Simulation summary

PET-OMat-S (machine-learned potential) predicts that LaVBN (P4/nmm) has a B0 of 134 GPa.
LDA gives Heusler HfPd2Al (Fm-3m) a B0 of 186 GPa.
PET-OMAD-S (machine-learned potential) gives CuPt-ordered InAlP2 (R3m) a B0 of 73 GPa.
Measurements on MgH2O2 (brucite (CdI2-type, trigonal), P-3m1) find a bulk modulus of 39.6 GPa (300 K, synchrotron powder X-ray diffraction under pressure). PBE+D3(BJ) gives brucite MgH2O2 (P-3m1) (at 3 GPa) a B0 of 75 GPa.
PET-OMAD-S (machine-learned potential) predicts that HfMoCP (P3m1) has a B0 of 212 GPa.
MACE-MPA-0 (machine-learned potential) gives ordered Ta0.5Nb0.5Ru (P4/mmm) a B0 of 202 GPa.
PBEsol gives CdZn2Se2Te (P3m1) a B0 of 54 GPa.
PET-OMAD-S (machine-learned potential) gives LiGa (Fd-3m) a B0 of 45 GPa.
In experiments on Pd (Fm-3m), the bulk modulus is 176 GPa (polycrystal). PBEsol predicts that fcc Pd has a B0 of 205 GPa.
PBEsol predicts that CsCl-type CaPd (Pm-3m) has a B0 of 63 GPa.
PBEsol predicts that In2AlP3 (Imm2) has a B0 of 73 GPa.
PET-OMAD-S (machine-learned potential) predicts that KZnSb (P63/mmc) has a B0 of 27 GPa.
As measured, CuLaO2 (delafossite, rhombohedral, R-3m) has a bulk modulus of 154 GPa (powder, high-pressure XRD). PBEsol gives CuLaO2 (C2/m) a B0 of 110 GPa.
PBEsol gives CdZn2SSe2 (I-4m2) a B0 of 65 GPa.
PBEsol predicts that GeC (R-3m) (-1.2% [0001] uniaxial strain) has a B0 of 172 GPa.
Experiment gives AuCu (alloy, Fm-3m) a bulk modulus of 163 GPa ((C11+2C12)/3 from measured elastic constants). PET-OMAD-S (machine-learned potential) gives AuCu I a B0 of 155 GPa.
PET-MAD-S 1.6 (machine-learned potential) gives ordered Mg0.5Zn0.5Se (P-4m2) a B0 of 54 GPa.
Measurements on Si (Fd-3m) find a bulk modulus of 99 GPa (experimental reference value). PET-OMAD-S (machine-learned potential) predicts that β-tin Si (I41/amd) has a B0 of 112 GPa.
PBEsol gives Cd2HgS3 (Imm2) a B0 of 61 GPa.
PBE gives Ti2MoB6 (R-3m) a B0 of 274 GPa.
PBEsol gives antifluorite Na2Se (under biaxial strain of -2% in the (110) plane) a B0 of 28 GPa.
PBEsol predicts that Heusler NbNi2Al has a B0 of 199 GPa.
PBEsol gives BaAuSb (P63/mmc) a B0 of 52 GPa.
PBEsol predicts that Al6P5N (P31m) has a B0 of 99 GPa.